Crystal; Space group; System; observed; Functional; Remark; Result
HfZr2CoNi2Al3; Amm2, no. 38; +1% biaxial strain in the (001) plane; -; r2SCAN meta-GGA; -; "lattice constant a 3.547 Å; lattice constant b 11.87 Å; lattice constant c 6.753 Å; density 7.220 g/cm³; mean distance to the nearest neighbour 2.562 Å; shortest distance from Al to its first shell of neighbours 2.439 Å"
PtNb2S6; P-1, no. 2; P-1 order; -; rev-vdW-DF2; doubtful: the cell's symmetry or starting geometry may have kept it from a lower structure; energy relative to the C2/m order -0.429 meV/atom
NaAlTe2; I-42d, no. 122; -; -; DFT (PBEsol); -; "lowest optical phonon at the zone centre (negative if imaginary) 33.13 cm⁻¹; mean electronic relative permittivity 5.955; long-wavelength refractive index (mean over directions) 2.440; birefringence (extraordinary less ordinary index) -0.020"
In5AlP5As; P3m1, no. 156; -; -; SCAN; -; calculated band gap 0.9 eV
TaSiGe; P3112, no. 151; -; -; HSE03; -; density of states within about 0.2 eV of the Fermi level 0.303 states/eV per atom
LaSiBi2; P4/mmm, no. 123; -; -; r2SCAN+rVV10; -; volume 28 Å³/atom
Ti4C2TeSe; P-6m2; -; -; HSE06 hybrid DFT; -; calculated band gap 0.0 eV
MgCu2SiTe4; I-42m; -; -; r2SCAN meta-GGA; -; mean electron mass 0.34 m_e
AgGaTe2; I-42d; at 2 GPa; AgGaTe2 (chalcopyrite, I-42d) at ambient pressure: band gap = 1.32 eV (298 K, direct); DFT-LDA; -; calculated smallest direct gap 0.259 eV
ruthenium; -; -; -; HSE12s; -; "density of states within about 0.2 eV of the Fermi level 0.590 states/eV per atom; energy relative to the fcc structure -155.0 meV/atom"
carbon dioxide; P42/mnm, no. 136; at 1.5 GPa; CO2 (alpha-CO2 (cubic), Pa-3): highest zone-centre phonon = 2344 cm⁻¹ (film, 65 K, infrared transmission spectroscopy); PBEsol+D3; without LO-TO splitting; top optical phonon 2365 cm-1
Cs3SbO4; Imm2; -; -; MACE-MPA-0+D3(BJ) (machine-learned potential); without LO-TO splitting; top optical phonon 706 cm-1